DFT results

D022 VNi3; MACE-MPA-0 (machine-learned potential); volume 11.3 Å³/atom [measured: volume = 11.14 Å³/atom (diffraction)]
Li2Ca in Fd-3m; PET-OMat-S (machine-learned potential); volume 27.7 Å³/atom [measured: volume = 28.94 Å³/atom (diffraction)]
LiGa3 in Pm-3m; DFT (r2SCAN); volume 16.0 Å³/atom
LuAlTa2Se8 in Cm; DFT (PBE); volume 26.8 Å³/atom